Computed values

- Ti2HfN3 [#139], Ti_Hf⁰, 30-atom supercell: r²SCAN density of states within about 0.4 eV of the Fermi level 0.394 states/eV per atom
- SnZrSrBaO6 [#131]: SCAN (remark: doubtful: it includes the strain energy of another functional's geometry) energy of formation -3.09 eV per atom
- ordered CuIn0.5Al1.5 (110) [#42], thickness t = 4.3 Å: GGA-PBE mean distance to the nearest neighbour 2.532 Å, distance between the film's outermost nuclei 3.871 Å, shortest distance between two atoms 2.449 Å
- α-quartz BeF2 (0001), thickness t = 8.8 Å: PBE+D3 electron affinity 2.47 eV
- Al3As2Bi (100) [#119], thickness t = 8.3 Å: LAK electron affinity 3.95 eV
- I-WCu2S4 [#121]: r2SCAN+D3(BJ) lattice constant a 5.395 Å, lattice constant c 10.05 Å, density 4.984 g/cm³, mean distance to the nearest neighbour 2.251 Å, mean spacing of the layers 5.027 Å [experiment: a = 5.444, c = 10.069 Å (powder XRD)]
- ordered Zr0.5Ti0.5N (10-10) [#166], thickness t = 5.4 Å: GGA-PBE mean distance to the nearest neighbour 1.998 Å, distance between the film's outermost nuclei 4.246 Å, shortest distance between two atoms 1.923 Å
- NbO2 (100) [#12], thickness t = 6.2 Å: LDA density of states within about 0.2 eV of the Fermi level 0.508 states/eV per atom
- AlCu [P-1], Zn substituting for Al (next to 5 Al and 6 Cu), 1 in 15: GGA-PBEsol lattice constant a 4.067 Å, lattice constant b 6.312 Å, lattice constant c 6.303 Å, mean distance from the doped site to its 11 nearest neighbours 2.707 Å, change in volume per atom -0.222 %
- CsCl-type AlPt (110), thickness t = 15.3 Å: WC (remark: doubtful: it includes the strain energy of another functional's geometry) surface energy 1.23 J/m²
- ordered TiPtGe0.5Si0.5 [#160]: GGA-PBE hole mass (harmonic mean over directions) 0.704 m_e
- SnHfSr2O6 (100) [#87], thickness t = 5.6 Å: RPBE electron affinity 1.59 eV
- Pt3Au2Ag [Amm2]: EAM (force field) volume 15.9 Å³ per atom
- MoWNbC3 (010) [#38], thickness t = 7.4 Å: GGA-PBEsol (remark: doubtful: it includes the strain energy of another functional's geometry) surface energy 3.41 J/m²
- ordered Hf0.75Zr0.25O2 [#121], Hf_Zr⁰, 48-atom supercell, referenced to the pure elements: r²SCAN (remark: doubtful) defect formation energy -0.10 eV
- ordered Zn0.75Cd0.25Se [#215]: Stillinger-Weber (force field) bulk modulus 67 GPa
- Ni4ScN5 [#123]: GGA-PBE density of states within about 0.4 eV of the Fermi level 0.955 states/eV per atom, spin polarisation near the Fermi level 0.93 %, largest spin moment on one atom 0.148 μB
- In2Ga2SSe3 [P3m1], P substituting for S, 1 in 4: PBE0+D4 (remark: doubtful) net spin moment of the cell 0.500 μB, largest spin moment on one atom 0.131 μB
- VFeLuO4 [#160], Vac_O⁰ (next to 3 Lu and 1 V), 28-atom supercell, referenced to the pure elements: GGA-PBE defect formation energy 6.22 eV
- ordered HgS0.5Te0.5 [#186], V_Hg⁰ (next to 1 S and 3 Te), 32-atom supercell, referenced to the pure elements: GGA-PBEsol defect formation energy 1.01 eV
- Ag3Hg (111) [#221], thickness t = 7.1 Å: GGA-PBE calculated band gap 0.00 eV
- Sc2AlN3 [C2/c], (010) surface, 13.9 Å film: RPBE electron affinity 3.10 eV
- MoTi (100) [#65], thickness t = 11.1 Å: PBE+D2 (remark: doubtful: it includes the strain energy of another functional's geometry) surface energy 2.99 J/m²
- In3Ag2CuNi6 [#187]: LDA (remark: doubtful: it includes the strain energy of another functional's geometry) energy of mixing from Ni2AgIn and Ni2CuIn in the P-6m2 structure -3.184 meV/atom
- Hf4AuZn [C2/m], (100) surface, 22.7 Å film: GGA-PBEsol density of states within about 0.2 eV of the Fermi level 1.013 states/eV per atom
- β-GaS, two-dimensional crystal, number of layers: 3: PBE+D3(BJ) mean distance to the nearest neighbour 2.356 Å, height between the outermost atoms 20.19 Å, mean spacing of the layers 7.761 Å
- CdZnSnGeO6 [R3]: MACE-MPA-0 (machine-learned potential) energy of mixing from CdZnSn2O6 and CdZnGe2O6 in the R3 structure 14.69 meV/atom
- CoMn2O3 (001) [#71], thickness t = 4.5 Å: GGA-PBEsol (remark: doubtful) density of states within about 0.2 eV of the Fermi level 0.735 states/eV per atom, spin polarisation near the Fermi level -37.23 %
- Co2Fe3, (0001)-cut slab, around 8 Å thick, {111} surface in the parent cubic setting, substitutional Pd on the outermost Co sites: r²SCAN net moment 2.19 μB per atom
- beta-Si3N4 [#176], C_N (site 1 of 2), 1 out of 24: HSE06+D4 calculated widest gap near the Fermi level 2.759 eV, calculated gap between filled and empty levels 2.417 eV, net spin moment of the cell 1 μB, largest spin moment on one atom 0.396 μB [experiment: undoped Si3N4 (amorphous): band gap 5.0 eV (298 K)]
- Co [Fm-3m], neutral H interstitial, 27-atom cell: GGA-PBE density of states within about 0.4 eV of the Fermi level 1.096 states/eV per atom, spin polarisation near the Fermi level -56.74 %, net spin moment of the cell 42.26 μB, largest spin moment on one atom 1.621 μB
- SnSi2S3O3 [#1]: PBE+D3 volume 19.0 Å³ per atom